compound & symmetry & system & experiment & theory & remark & result \\
\hline
M'-type lutetium orthotantalate & - & under biaxial strain of +2% in the (100) plane & - & BEEF-vdW & - & average electron effective mass 2.19 m_0 \\
Nb$_3$Si$_2$ & P4/mbm & - & - & PET-OMat-S (machine-learned potential) & - & lowest optical phonon frequency at Γ (imaginary shown as negative) 93.94 cm-1 \\
TlNiAlF6 & P312 & +1.2% biaxial strain in the (0001) plane & - & DFT-r2SCAN & - & atomic volume 15.4 A^3/atom \\
Ni$_2$MnGa & I4/mmm & P = 15 GPa & Ni2MnGa (L2_1, Fm-3m) at ambient pressure: ordered moment = 3.86 μB (for Mn) & TPSS & - & density of states within about 0.2 eV of the Fermi energy 0.377 states/eV per atom; average electron speed at the Fermi level 5.007 10⁵ m/s; degree of spin polarisation around E$_F$ 18.50 %; largest atomic spin magnetic moment 3.132 μB \\
Nb$_5$Ni$_3$ & P4/mmm & - & - & DFT-r2SCAN & - & mass density 8.846 g/cc; average nearest-neighbor distance 2.694 angstrom; a 2.740 angstrom; c-axis lattice parameter 16.02 angstrom; d$_{avg}$ (Nb site to first-shell neighbours) 2.911 angstrom \\
Nb$_2$Pt$_2$GeSi & Pmc2$_1$ & - & - & OFR2 & - & density of states within about 0.4 eV of the Fermi energy 0.566 states/eV per atom \\
HfTiAsSb & P6$_3$mc & - & - & revTPSS & - & E$_{form}$ -0.68 eV atom⁻¹ \\
AlInTeS$_5$ & P1 & - & - & DFT-PBEsol & - & E$_{form}$ -0.44 eV atom⁻¹ \\
Mn4N3 & I4/mmm & - & - & DFT-PBEsol & doubtful & E$_{form}$ -0.38 eV atom⁻¹ \\
gold monosulfide (AuS) & C2/m & - & - & MACE-MPA-0 (machine-learned potential) & doubtful: it includes the strain energy of another functional's geometry & E$_{form}$ -0.06 eV atom⁻¹ \\
LiBaSr$_3$B$_3$N$_6$ & R$\bar{3}$m & - & - & DFT-HSE06 & - & atomic volume 15.3 A^3/atom \\
Mn2IrRh2PtAl2 & P-4m2 & P-4m2 order with 67% unlike pairs & - & DFT-r2SCAN & - & density of states within about 0.4 eV of the Fermi energy 0.231 states/eV per atom; degree of spin polarisation around E$_F$ 54.35 %; largest atomic spin magnetic moment 3.914 μB; configurational energy relative to the ordered P$\bar{4}$m2 structure containing 100% unlike pairs 9.309 meV per atom \\
C$_{14}$H$_{12}$N$_2$O$_4$ & P$\bar{1}$ & under biaxial strain of -0.8% in the (001) plane & - & rVV10 & doubtful & harmonic mean of the directional hole effective masses 3.920 m_0 \\
Cs2InCrCl6 & Fm-3m & - & - & DFT-PBEsol & not the ground state & E$_{form}$ -1.51 eV atom⁻¹ \\
Na$_2$K$_2$ZnBi$_2$ & R$\bar{3}$m & - & - & optB88-vdW & - & average electron effective mass 0.14 m_0 \\
Sr5Bi2OTe & P4/mmm & - & - & DFT-PBEsol & - & C$_{13}$ 19.05 GPa; C$_{33}$ 74.62 GPa; C$_{44}$ 17.90 GPa; Voigt-Reuss-Hill Poisson ratio ν$_{VRH}$ 0.242; speed of sound (longitudinal, polycrystalline) 3.556 km/s; S-wave velocity of the polycrystalline material 2.074 km/s \\
delafossite copper indium oxide & - & +2.25% [0001]/[11$\bar{2}$0] shear strain & - & PBEsol+D3 & - & E(ε) − E(0) 0.218 meV per atom; shear stress component 0.236 GPa \\
calcium metavanadate (CaV$_2$O$_6$) & P$\bar{3}$1m & - & - & DFT-r2SCAN & - & harmonic mean of the directional hole effective masses 1.501 m_0 \\
C$_{30}$H$_{15}$IN$_9$ & P1 & - & volume = 12.48 Å³/atom (293 K, diffraction) & r2SCAN+D3(BJ) & - & atomic volume 11.9 A^3/atom \\
FeCo$_2$Pd & P3m1 & - & - & EAM (force field) & - & lowest optical phonon frequency at Γ (imaginary shown as negative) 73.14 cm-1 \\
Au6In2SnSb & Pmm2 & - & - & DFT-r2SCAN & - & mass density 12.33 g/cc; average nearest-neighbor distance 2.744 angstrom; a 4.444 angstrom; lattice parameter b 5.654 angstrom; c-axis lattice parameter 8.854 angstrom; avg. NN distance at the Au site (11 neighbors) 3.036 angstrom \\
GdAu$_2$Mg & Fm$\bar{3}$m & - & - & PET-OMat-S (machine-learned potential) & - & G$_{Hill}$ 10.30 GPa; Hill-averaged Young's modulus 29.55 GPa; C$_{11}$ 92.88 GPa; C$_{12}$ 66.21 GPa; C$_{44}$ 8.66 GPa; Voigt-Reuss-Hill Poisson ratio ν$_{VRH}$ 0.434 \\
SnGeC$_{10}$ & P3m1 & - & - & DFT-PBEsol & - & E$_{form}$ 0.83 eV atom⁻¹ \\
HfZrSeO5 & Pm & -0.5% uniaxial strain along [010] & - & r2SCAN+D3(BJ) & - & atomic volume 13.2 A^3/atom \\
C$_6$H$_{12}$N$_3$OP & R3m & - & - & r2SCAN+D3(BJ) & - & harmonic mean of the directional hole effective masses 1.960 m_0 \\
Ta$_7$V & Pmmm & under biaxial strain of +1.6% in the (100) plane & - & DFT-PBEsol & - & density of states within about 0.2 eV of the Fermi energy 1.413 states/eV per atom; E(ε) − E(0) 6.236 meV per atom; mean biaxial stress (tension positive) 3.813 GPa \\
Cd$_3$Al$_2$P$_4$ & C2/c & - & - & DFT-PBEsol & - & harmonic mean of the directional hole effective masses 0.245 m_0; G$_{Hill}$ 25.13 GPa; Hill-averaged Young's modulus 63.45 GPa; Voigt-Reuss-Hill Poisson ratio ν$_{VRH}$ 0.263; speed of sound (longitudinal, polycrystalline) 4.204 km/s \\
KScS$_2$ & C2 & - & - & DFT-r2SCAN & - & avg. NN distance at the Sc site (4 neighbors) 2.444 angstrom \\
LiCu$_3$ZrTe$_4$ & P$\bar{4}$3m & - & - & PET-OMat-S (machine-learned potential) & - & G$_{Hill}$ 12.17 GPa; Hill-averaged Young's modulus 32.94 GPa; C$_{11}$ 58.56 GPa; C$_{12}$ 26.77 GPa; C$_{44}$ 10.17 GPa; Voigt-Reuss-Hill Poisson ratio ν$_{VRH}$ 0.353 \\
MoPdPt & Cmmm & - & - & DFT-PBEsol & - & E$_{form}$ -0.25 eV atom⁻¹ \\
Nb$_2$PdTe$_4$ & C2/m & - & - & HISS & - & density of states within about 0.2 eV of the Fermi energy 0.352 states/eV per atom \\
Hf$_3$B$_4$ & Immm & - & - & HSEsol & - & atomic volume 11.4 A^3/atom \\